Simulation summary

4H-SnSe2 (P63mc), sheet, 2 layers
functional: HSE06@PBE
calculated minimum direct band gap: 1.506 eV
measured: bulk SnSe2 (CdI2 type, P-3m1): smallest direct gap = 1.62 eV (single crystal, 300 K, forbidden direct transitions, optical absorption edge)

alpha-stannous oxide (P4/nmm), two-dimensional (2D) nanosheet, 3 layers
functional: r2SCAN+D3(BJ)
calculated minimum direct band gap: 2.225 eV
measured: bulk SnO (P4/nmm): smallest direct gap = 2.27 eV

alpha-platinum(IV) oxide (P3̄m1), two-dimensional (2D) nanosheet, 2 layers
functional: HSE06@PBE
calculated minimum direct band gap: 3.595 eV

rock salt magnesia
functional: HSE06@PBE
calculated minimum direct band gap: 6.517 eV
measured: band gap = 7.8 eV (direct)

InGa2As2Sb (P3m1), (11-20) surface, 8.5 Å film
functional: HSE06+D3(BJ)
calculated minimum direct band gap: 1.547 eV

magnesium metatitanate (MgTiO₃), film, in (0001) orientation,, about 9 Å thick, with Ge for the outermost Ti
functional: DFT-HSE06
calculated minimum direct band gap: 5.118 eV

Ge2SSe (P21/m)
functional: PBE0@PBE
calculated minimum direct band gap: 2.292 eV
measured: Ge2SSe (alloy, Pnma): smallest direct gap = 1.38 eV (polarised absorption and photoreflectance)

AlYN₂ (P3m1)
functional: HSEsol
calculated minimum direct band gap: 3.581 eV

2H-tungsten telluride, two-dimensional (2D) nanosheet, 2 layers
functional: HSE06@PBE
calculated minimum direct band gap: 1.466 eV

ordered CdSe₀.₅Te₀.₅(112̄0) slab (P3m1), 6.7 Å film
functional: HSE06@PBE
calculated minimum direct band gap: 2.441 eV

SnPbSTe(112̄0) slab (R3m), 6.5 Å film
functional: DFT-HSE06
calculated minimum direct band gap: 0.852 eV

Zn₂CaAs₂ (P3̄m1)
functional: HSE06@PBE
calculated minimum direct band gap: 1.072 eV

HfSiC₂(112̄0) slab (R3m), 9.9 Å film
functional: HSE06@PBE
calculated minimum direct band gap: 1.739 eV

monoclinic aluminium niobate(100) slab (C2/m), 17.5 Å film
functional: DFT-PBE
calculated minimum direct band gap: 3.291 eV

indium monobromide (InBr) (Cmcm)
functional: DFT-r2SCAN
calculated minimum direct band gap: 1.313 eV
measured: smallest direct gap = 2.33 eV (2 K, polarised reflection)

ordered AlP₀.₆As₀.₄(112̄0) slab (R3m), 4.0 Å film
functional: PBE+D3(BJ)
calculated minimum direct band gap: 2.201 eV